Calculated properties

formula	symmetry	system	method	mean atomic volume [Å^3/atom]	observed
C5H11NO5	Cc	at 4 GPa	HSE06+D3	7	C5H11NO5 (Cc) at ambient pressure: volume = 8.36 Å³/atom (122 K, diffraction)